Calculated properties

r2SCAN run on Li2MgMn3O8 [R-3m] finished: largest spin moment on one atom = 2.905 μB; vs expt.: Li2MgMn3O8 (cation-ordered cubic spinel, P4332): ordered moment = 3 μB (powder, for Mn, 1.8 K, SQUID magnetisation isotherm up to 7 T)
PBEsol run on GeSi4C [P3m1], Sb substitutional on Ge, 1 out of 4 finished: density of states within about 0.4 eV of the Fermi level = 0.146 states/eV per atom
LDA run on Ga2CS [R3m], neutral Ga monovacancy (4-fold site), 28-atom simulation cell finished: largest shift of a host atom = 0.325 Å
LDA run on Ca4PAsI2 (010) [C2/m], 6.5 Å slab finished: electron affinity = 2.65 eV
r2SCAN run on Ti3CN2 [Immm], neutral Ti monovacancy (site 1 of 2), 30-atom simulation cell finished: density of states within about 0.4 eV of the Fermi level = 0.255 states/eV per atom
PBE run on ordered Sn0.5Ge0.5Si2N4 [Pm], neutral Ge antisite on the Si site (site 3 of 4), 28-atom simulation cell, with respect to the elemental phases (remark: doubtful: it includes the strain energy of another functional's geometry) finished: defect formation energy = 2.28 eV
PBE run on ordered CaMg0.5Cd0.5NI [Cmm2], neutral Mg antisite on the Cd site, 32-atom simulation cell, with respect to the elemental phases (remark: doubtful: it includes the strain energy of another functional's geometry) finished: defect formation energy = -1.33 eV
PBE run on NaSn2 [C2/m], neutral Na interstitial, 24-atom cell finished: density of states within about 0.4 eV of the Fermi level = 0.226 states/eV per atom
LDA run on ordered ScTa0.5Nb0.5O4 [Cm] (remark: doubtful: it includes the strain energy of another functional's geometry) finished: energy of mixing from ScTaO4 and ScNbO4 in the Cmc21 structure = 1.236 meV/atom
HSE06@PBE run on P-AuBr, ultrathin sheet, 3 layers thick finished: calculated smallest direct gap = 2.483 eV
rSCAN run on CdMnBr2Cl2, ultrathin sheet finished: electron affinity = 3.87 eV
PBE run on BiSbAs2O10 [P-1] finished: hole mass (harmonic mean over directions) = 2.495 m_e
PBE run on ordered Mg0.4Zn0.6O [Imm2], N substitutional on O (site 3 of 3), x_N = 10% (remark: doubtful) finished: net spin moment of the cell = 1 μB, largest spin moment on one atom = 0.489 μB
PBEsol run on ordered Ge0.125Si0.875 [P-43m] finished: calculated widest gap near the Fermi level = 0.299 eV, calculated gap between filled and empty levels = 0.299 eV
PBE+D3 run on NiAs-type MgTe [P63/mmc], neutral Te interstitial, 48-atom cell, Mg-rich (remark: doubtful: it includes the strain energy of another functional's geometry) finished: defect formation energy = 3.63 eV
PBEsol run on VSiC2 (11-20) [R3m], 6.2 Å slab finished: mean distance to the nearest neighbour = 1.847 Å, distance between the film's outermost nuclei = 4.619 Å, shortest distance between two atoms = 1.798 Å
PBE run on ZrOSe [P4/nmm], neutral Se monovacancy, 24-atom simulation cell, with respect to the elemental phases (remark: doubtful: it includes the strain energy of another functional's geometry) finished: defect formation energy = 2.53 eV
PBE0@PBE run on 3C-SiC (110) [F-43m], 7.8 Å thick hydrogen-passivated film finished: calculated smallest direct gap = 3.793 eV; vs expt.: bulk SiC (cubic, F-43m): smallest direct gap = 6.0 eV (300 K)
MACE-MPA-0 (machine-learned potential) run on ordered GaP0.5As0.25Sb0.25 [P3m1] finished: energy of formation = -0.29 eV/atom
PET-OMAD-S+D3(BJ) (machine-learned potential) run on Ge3SiO8 [Pmmm], Sb substituting for Ge (site 3 of 3), 1 in 12 finished: substitution energy = 2.51 eV
PET-OMat-S (machine-learned potential) run on stage-2 lithiated graphite (LiC12) (remark: doubtful: it includes the strain energy of another functional's geometry) finished: energy of formation = -0.14 eV/atom
PBEsol run on andalusite (Al2SiO5), Sn substitutional on Al (6-fold site), 1 out of 8 finished: calculated widest gap near the Fermi level = 3.037 eV, calculated gap between filled and empty levels = 0.000 eV; vs expt.: undoped Al2SiO5 (andalusite, Pnnm): band gap = 9.2 eV (300 K, normal-incidence specular reflectance)
HSE06 run on ReAg2Cl6 [R-3], neutral Re monovacancy, 36-atom simulation cell (remark: not the ground state; doubtful) finished: calculated widest gap near the Fermi level = 0.696 eV
r2SCAN run on C, B substituting for C in a sheet, under +2% of biaxial strain in its plane, 3.12% B (remark: doubtful: the moment doesn't fit the electron count, so bands are partly filled on this k-mesh) finished: net spin moment of the cell = 0.556 μB, largest spin moment on one atom = 0.039 μB